Computed values

crystal  symmetry  method  result  expt.
monoclinic barium bismuthate  C2/m  PBEsol  V/N 16.4 Å³ per atom  volume = 16.51 Å³/atom (diffraction)
trigonal Rb2PdC2 (rubidium palladium carbide)  P-3m1  r²SCAN  K0 34 GPa  -